DFT results

According to r²SCAN+rVV10, LiAlO2 (space group Pna21) has a volume per atom of 10.0 Å^3/atom. Experimentally, LiAlO2 (P41212) has a volume of 10.52 Å³/atom (diffraction). According to r²SCAN, K4MgTe3O12 (space group R-3m) has a ΔHf of -1.60 eV per atom. According to r²SCAN+rVV10, cubic cesium lead mercury chloride Cs2PbHgCl6 (space group Fm-3m) has a bulk modulus K of 32 GPa. At the r²SCAN+rVV10 level, tetragonal lithium manganese phosphide LiMnP (space group P4/nmm) shows a ΔHf of -0.57 eV per atom. At the r²SCAN level, monoclinic LiYSiO4 (space group Cc) shows a density of 4.03 g cm⁻³, an E_hull (compound itself excluded from the hull) of 34 meV per atom and an E_coh of 6.34 eV per atom. At the PBE level, rock-salt ZrB (space group Fm-3m) shows a density of 5.75 g cm⁻³, an E_hull (compound itself excluded from the hull) of 372 meV per atom, an E_coh of 6.61 eV per atom and a density of states at the Fermi level of 0.59 per eV per atom. As measured, ZrB (Fm-3m) has a density of 6.7 g/cm³ (NaCl type, from X-rays). At the PBE against the same mixture level, tetragonal LiAl(SO4)2 (space group P-4) (compare: mixture) shows an E(compound) − E(competing-phase mixture) in DFT-PBE of 21 meV per atom. According to PBE, MnBe3 (space group Cmmm) has a volume per atom of 8.9 Å^3/atom. According to r²SCAN+U, trigonal sodium manganese tungsten bromide NaMnWBr6 (space group P312) has a ΔHf of -1.08 eV per atom. According to r²SCAN, monoclinic lithium nickel oxide Li5Ni3O8 (space group C2/m) has a ΔHf of -1.61 eV per atom. At the r²SCAN level, tetragonal barium platinum antimonide BaPt2Sb2 (space group P4/nmm) shows a total magnetic moment per atom of 0.00 μB/atom. At the PBE level, trigonal bismuth iodide BiI3 (space group P-3m1) shows a density of 5.53 g cm⁻³, an E_hull (compound itself excluded from the hull) of 291 meV per atom and an E_coh of 1.81 eV per atom. Experiment gives BiI3 (R-3) a density of 5.778 g/cm³ (293 K) and a cohesive energy of 1.62 eV per atom (heats of formation).